Computed values

| Formula | Space group | System | Functional | Remark | Result | measured |
|---|---|---|---|---|---|---|
| rock-salt SrO | - | - | AM05 | - | νTO(Γ) 194 cm^-1 | zone-centre TO phonon = 231 cm⁻¹ |
| orthorhombic Eu1 Mn1 O3 | Pnma | - | B3LYP | - | spin moment of europium 5.88 Bohr magnetons; spin moment of manganese 3.27 Bohr magnetons | - |
| Co2FeGa | Fm-3m | - | r²SCAN+D4 | - | spin moment of cobalt 1.31 Bohr magnetons; spin moment of iron 2.94 Bohr magnetons | - |
| covellite CuS | P63/mmc | - | PET-OMATPES (a learned potential that was trained on r²SCAN), at its own relaxed structure and not DFT's | - | V/N 16.7 A^3/atom | volume = 17.04 Å³/atom (diffraction) |
| β-Ga2O3 | C2/m | - | SCAN | - | isotropic shear modulus 81.8 GPa; isotropic Young's modulus 214 GPa; Poisson's ratio (polycrystalline average) 0.308; elastic constant C11 255 GPa; elastic constant C12 128 GPa; elastic constant C13 141 GPa | shear modulus = 88 GPa (β, Voigt average from measured single-crystal stiffnesses), Young's modulus = 228 GPa (β, Voigt average from measured single-crystal stiffnesses), Poisson's ratio = 0.295 (β, 298 K, Voigt average of measured single-crystal stiffnesses) |
| monoclinic B8 Na2 O13 | P2₁/c | - | RPBE | it relaxed far from the starting structure | formation energy per atom -2.29 eV per atom | formation enthalpy = -5902.8 kJ/mol, or -2.6599 eV/atom (298 K) |
| cubic K2 S1 | Fm3̄m | - | optB88-vdW | - | formation energy per atom -1.23 eV per atom | formation enthalpy = -380.7 kJ/mol (298 K) |
| rhombohedral BiFeO3 | R3c | - | revPBE+D3 | in its own antiferromagnetic order | net magnetic moment μ 0.00 μB/atom | BiFeO3 (perovskite): saturation moment per atom = 0.01 μB (in a saturating field, 5 K, weak ferromagnetism of canted antiferromagnet, epitaxial film, SQUID magnetometry) |
| eitelite Na₂Mg(CO₃)₂ | - | - | PBE0 | - | formation energy per atom -1.96 eV per atom | - |
| monoclinic Ag2 I4 Mo1 O14 | C2/c | - | SCAN | - | cell parameter a 12.456 Å; lattice parameter b 5.684 Å; unit cell dimension c 17.440 Å; angle β between lattice vectors a and c 98.92 ° | - |
| hexagonal Pb3 Y5 | P6₃/mcm | - | HSEsol | - | formation energy per atom -0.79 eV per atom | formation enthalpy = -518.4 kJ/mol (high-temperature direct synthesis calorimetry) |
| tetragonal TiRh | - | - | GGA-PBE | - | formation energy per atom -0.74 eV per atom | TiRh (phase not stated): formation enthalpy = -143 kJ/mol (calorimetry at 1400 K, high-temperature mixing calorimetry) |
| wurtzite ZnO | - | - | r²SCANh | - | ε(0) 8.4 | static permittivity = 8.5 (300 K) |
| alpha-Zn₃P₂ | - | - | vdW-DF2 | - | cell parameter a 8.396 Å; unit cell dimension c 12.106 Å | a = 8.1, c = 11.45 Å (tetragonal) |
| rhombohedral Lu1 Na1 S2 | R3̄m | structure relaxed at the r²SCAN level | HSE | - | calculated band gap 3.28 eV | - |
| BaMnF4 | Cmc21 | - | LDA, Reuss's bound, as under hydrostatic pressure | - | compression modulus 56 GPa | - |
| orthorhombic Gd1 Si1 | Pnma | - | LAK | - | spin moment of gadolinium 7.15 Bohr magnetons | - |
| α-Hf | - | - | LDA | - | compression modulus 120 GPa | bulk modulus = 110 GPa (hexagonal) |
| zincospiroffite (Zn₂Te₃O₈) | - | structure relaxed with r2SCAN+D4 | r²SCAN | of the electrons alone, at long wavelengths | RI 2.03; double refraction 0.248 | - |
| pyrite-type MnTe₂ | - | - | r²SCANh | - | spin moment of manganese 4.52 Bohr magnetons | ordered moment = 5 μB (cubic, for Mn, 4.2 K) |
| orthorhombic B1 Be2 H1 O4 | Pbca | - | r²SCANh | of the electrons alone, at long wavelengths | RI 1.58; double refraction 0.0711 | refractive index = 1.5873 (hambergite, orthorhombic, at 589 nm, biaxial crystal), size of the birefringence = 0.072 (hambergite, single crystal, at 589 nm) |
| K2NiF4-type Sr₂TiO₄ | - | - | B3LYP | the highest polar mode's | νTO(Γ) 526 cm^-1 | - |
| orthorhombic Ag1 K2 S4 V1 | Fddd | after r2SCAN+rVV10 structural relaxation | G0W0 from PBE | - | calculated band gap 2.71 eV | - |
| LiCa3OsO6 | R-3c | - | PBE0 | - | cell parameter a 9.263 Å; unit cell dimension c 10.736 Å | a = 9.274, c = 10.78 Å (290 K, diffraction) |